{"formula": "NpN2", "sg": "Fm-3m, No. 225", "xc": "DFT-LDA", "volume [Å³/atom]": 11.3, "measured": "volume 12.57 Å³/atom (298 K, diffraction)"}
{"formula": "AsTe", "sg": "Fm-3m, No. 225", "xc": "SCAN", "volume [Å³/atom]": 25.0}
{"formula": "CuPt-ordered InAs0.5Sb0.5", "sg": "R3m, No. 160", "case": "at p = 2 GPa", "xc": "DFT (PBEsol)", "volume [Å³/atom]": 30.2}
{"formula": "CdSc2Zr", "sg": "P4/mmm, No. 123", "case": "+2.25% biaxial strain parallel to (001)", "xc": "PET-OMat-S (machine-learned potential)", "volume [Å³/atom]": 23.5}
{"formula": "Ba3Ge2Si2", "sg": "Immm", "case": "at 3 GPa", "xc": "r2SCAN meta-GGA", "volume [Å³/atom]": 27.5}
{"formula": "Sc2BC2", "sg": "I4/mmm, No. 139", "case": "-0.75% biaxial strain parallel to (001)", "xc": "DFT (PBEsol)", "volume [Å³/atom]": 11.4}
{"formula": "rhombohedral BiFeO3", "sg": "R3c, No. 161", "xc": "CHGNet 0.3.0 (machine-learned potential)", "volume [Å³/atom]": 12.8, "measured": "volume 12.48 Å³/atom (diffraction)"}
{"formula": "ordered CdS0.5Se0.5", "sg": "Fddd, No. 70", "xc": "SevenNet-0 (machine-learned potential)", "volume [Å³/atom]": 22.3}
{"formula": "C10H4N2S2", "sg": "P21/c", "case": "+2% biaxial strain in the (010) plane", "xc": "rVV10", "volume [Å³/atom]": 12.5, "measured": "unstrained C10H4N2S2 (P21/c): volume 12.86 Å³/atom (293 K, diffraction)"}
{"formula": "ordered Ge0.4Si0.6", "sg": "Imma, No. 74", "xc": "GFN1-xTB (tight binding)", "volume [Å³/atom]": 22.9}
{"formula": "ZrMnCoSn", "sg": "F-43m", "xc": "HISS", "volume [Å³/atom]": 14.9}
{"formula": "Y4AsP2Se", "sg": "P2/m, No. 10", "xc": "r2SCAN meta-GGA", "volume [Å³/atom]": 23.6}
{"formula": "HfPtCuIn", "sg": "P4/nmm", "xc": "DFT (PBEsol)", "volume [Å³/atom]": 17.4}
{"formula": "K2Li3Br5", "sg": "C2/m", "xc": "DFT (PBEsol)", "volume [Å³/atom]": 26.5}
{"formula": "Sr4CuAuSb2", "sg": "P4/mmm, No. 123", "xc": "optB88-vdW", "volume [Å³/atom]": 30.4}
{"formula": "RuAsSe", "sg": "P21, No. 4", "xc": "r2SCAN meta-GGA", "volume [Å³/atom]": 17.7}
{"formula": "BaCa3Rh6Cu2", "sg": "R3m", "xc": "r2SCAN meta-GGA", "volume [Å³/atom]": 17.9}
{"formula": "ordered Sc0.5Ga0.5N", "sg": "P3m1, No. 156", "case": "at p = 3 GPa", "xc": "PET-OMat-S (machine-learned potential)", "volume [Å³/atom]": 13.0}
{"formula": "Ti3AlN", "sg": "Pm-3m, No. 221", "case": "-3% biaxial strain parallel to (111)", "xc": "DFT (PBEsol)", "volume [Å³/atom]": 13.3}
{"formula": "Sr3Rh7Cu2", "sg": "R-3m, No. 166", "case": "at p = 2.5 GPa", "xc": "r2SCAN+D3(BJ)", "volume [Å³/atom]": 17.1}
{"formula": "ScTiMn4", "sg": "F-43m, No. 216", "case": "tetrahedral spin order", "xc": "BLYP", "remark": "doubtful", "volume [Å³/atom]": 13.6}
{"formula": "ordered Sn0.6Si0.1Ge0.3", "sg": "Imm2, No. 44", "case": "at p = 2 GPa", "xc": "HSE06 hybrid DFT", "volume [Å³/atom]": 28.6}
{"formula": "NaSeO4", "sg": "P-1, No. 2", "xc": "MACE-MPA-0 (machine-learned potential)", "volume [Å³/atom]": 15.2}
{"formula": "ordered Hf0.5Ti0.5Cr2", "sg": "Pmma, No. 51", "xc": "r2SCAN meta-GGA", "volume [Å³/atom]": 13.9}
{"formula": "Sr2FeIr4Ge3", "sg": "P-4m2, No. 115", "case": "under uniaxial strain of -1.5% in the [110] direction", "xc": "r2SCAN meta-GGA", "volume [Å³/atom]": 18.5}
{"formula": "Lu6MnAs2", "sg": "P-62m, No. 189", "xc": "r2SCAN meta-GGA", "volume [Å³/atom]": 23.4}
{"formula": "Y2Ga2Se", "sg": "R-3m, No. 166", "case": "-3% biaxial strain parallel to (0001)", "xc": "PET-MAD-S 1.6 (machine-learned potential)", "volume [Å³/atom]": 21.5}
{"formula": "Ti8InC4", "sg": "I4/m, No. 87", "xc": "r2SCAN meta-GGA", "volume [Å³/atom]": 13.8}
{"formula": "MnRu3", "sg": "Pmmn", "case": "-1.2% biaxial strain in the (001) plane", "xc": "DFT (PBEsol)", "volume [Å³/atom]": 12.4}
{"formula": "CdPb4S5", "sg": "I4/mmm, No. 139", "case": "under uniaxial strain of -1% in the [100] direction", "xc": "PET-OMAD-S (machine-learned potential)", "volume [Å³/atom]": 24.7}
{"formula": "Cs2SrF4", "sg": "I4/mmm, No. 139", "xc": "DFT (PBEsol)", "volume [Å³/atom]": 23.4}
{"formula": "FeAg3F7", "sg": "Cmmm, No. 65", "xc": "SevenNet-0 (machine-learned potential)", "volume [Å³/atom]": 15.0}